GFN1-xTB (tight binding) predicts that W₄S₅Se₃ (Cm, no. 8) (Cm ordered phase, 35% dissimilar pairs) has an atomic volume of 18 Å³ per atom. PBEsol predicts that Mg₂SO₄ (P2/c, no. 13) (remark: doubtful: it includes the strain energy of another functional's geometry) has an enthalpy of formation of -1.6 eV atom⁻¹. HSE06@PBE gives MgZnO2 (P-4m2) (-0.75% biaxial strain in the (001) plane) a calculated minimum direct band gap of 3.604 eV. In the lab, MgZnO2 (alloy, P63mc) shows a band gap of 4.5 eV (film). LDA gives Ga2TeSe (P63mc) (remark: doubtful) an average electron effective mass of 0.08 mₑ. PBEsol+D3(BJ) gives Zn₃MgO₄ (Cc, no. 9) (remark: doubtful: it includes the strain energy of another functional's geometry) an energy relative to the Pc ordering of 0.120 meV atom⁻¹. PBEsol predicts that thenardite (Na₂SO₄) (Fddd, no. 70) has a static dielectric constant ε0 of 6. Measurements on it find a static permittivity of 7.9 (298 K). AM05 predicts that VTiZr₂Si₄ (Pmm2, no. 25) (9 GPa) has a N(E) within ~0.2 eV of EF of 0.490 states/eV per atom. PW91 predicts that LiYTe2 (R-3m) (remark: doubtful: it includes the strain energy of another functional's geometry) has an enthalpy of formation of -1.3 eV atom⁻¹. PBE gives GaAlY₄N₆ (Cm, no. 8) (in the In₄AlGaN₆ lattice) an average electron effective mass of 0.32 mₑ. HSE06@PBE gives Zn₂MgO₃ (P3m1, no. 156) (P3m1 ordered phase, 17% dissimilar pairs) a calculated band gap of 2.9 eV. Experiment gives Zn2MgO3 (alloy, P63mc) a band gap of 3.99 eV (film, optical transmission). LDA gives BiBe₂I (P3m1, no. 156) an atomic volume of 24 Å³ per atom. PBEsol gives GaBi (P4/mmm) an atomic volume of 25 Å³ per atom. r²SCAN gives Ta₈CN₇ (Pm, no. 6) a N(E) within ~0.4 eV of EF of 0.234 states/eV per atom. PBEsol gives WMoO6 (P21) a unit-cell edge length a of 3.900 Å, a lattice constant b of 7.602 Å, a length of lattice vector c of 7.427 Å, a ρ of 5.667 g/cm³ and a conventional unit cell angle β of 90.02 degrees. PBEsol gives WGa₃Al₃O₁₂ (R3, no. 146) (3 GPa) an atomic volume of 9 Å³ per atom. revPBE predicts that TaNbP2 (P1) (remark: doubtful: it includes the strain energy of another functional's geometry) has an energy relative to the C2 ordering of -0.252 meV atom⁻¹. PET-MAD-S 1.6 (machine-learned potential) predicts that pyrite-type PtAs₂ has an atomic volume of 18 Å³ per atom. In the lab, it shows a volume of 17.70 Å³/atom (diffraction). LDA gives Al₆CuNi (P-6m2, no. 187) (6 GPa) a unit-cell edge length a of 4.152 Å, a length of lattice vector c of 7.383 Å, a ρ of 4.280 g/cm³, a mean NN distance of 2.396 Å, a minimum first-shell coordination distance d_min of Ni of 2.382 Å and a maximum first-shell bond length around nickel of 2.716 Å. PBE predicts that Ti2SiGe (C2/m) has an atomic volume of 16 Å³ per atom. HSE06 gives HgCd3S2Se2 (P3m1) (-1% biaxial strain in the (0001) plane) a calculated band gap of 0.9 eV. HSE06@PBE predicts that Y₃CF₅ (P-62m, no. 189) (6 GPa) has a calculated minimum direct band gap of 1.995 eV. PBE gives Hf₂GeSiO₈ (Cmm2, no. 35) (+5.4% [001]/[100] shear strain) a hole eff. mass (directional harmonic avg.) of 2.135 mₑ. PET-MAD-S 1.6 (machine-learned potential) predicts that W₄BO (I-4m2, no. 119) has an elastic stiffness c44 of 62.04 GPa. PBEsol predicts that Si₃GeO₈ (P1, no. 1) has an average electron effective mass of 0.66 mₑ. SCAN gives Sn₂CdMgO₆ (Pmn2₁, no. 31) (remark: doubtful: it includes the strain energy of another functional's geometry) an enthalpy of formation of -2.0 eV atom⁻¹. PET-OMat-S (machine-learned potential) gives YSc₄N₅ (I4/mmm, no. 139) ([001] axis strained uniaxially by -1%) an atomic volume of 12 Å³ per atom. GFN1-xTB (tight binding) predicts that GeSi4C4Sn (P3m1) (+1.5% biaxial strain in the (0001) plane) has a N(E) within ~0.2 eV of EF of 0.327 states/eV per atom, a strain energy of 6.939 meV atom⁻¹ and a mean in-plane stress σ∥ (positive = tensile) of 5.144 GPa. r²SCAN gives SrPdGa3 (Cmcm) an atomic volume of 20 Å³ per atom. SCAN gives Ga₂CdS₄ (Fd-3m, no. 227) (remark: doubtful: the result may have an error that comes from the set-up or the analysis) an average electron effective mass of 0.29 mₑ. In the lab, Ga2CdS4 (I-4) shows an electron mass of 0.19 m_e (single crystal, in the basal plane, 10 K, analysis of measured exciton spectra). PBEsol gives β-CuCl (-3% equibiaxial strain in (0001)) an atomic volume of 18 Å³ per atom. In the lab, unstrained CuCl (P63mc) shows a volume of 21.25 Å³/atom (diffraction). PBEsol gives TiZrO₄ (Cmmm, no. 65) (+0.8% equibiaxial strain in (100)) a unit-cell edge length a of 6.616 Å, a lattice constant b of 6.760 Å, a length of lattice vector c of 3.132 Å, a ρ of 4.814 g/cm³, a mean NN distance of 1.990 Å and a minimum first-shell coordination distance d_min of Ti of 1.951 Å. Experimentally, unstrained TiZrO4 (orthorhombic, Pbcn) has a density of 5.15 g/cm³ (theoretical density from unit cell). LDA predicts that AgAlTe2 (Amm2) (at 0.5 GPa) has a N(E) within ~0.2 eV of EF of 0.233 states/eV per atom and a Fermi velocity averaged over the Fermi surface of 9.394 10⁵ m/s.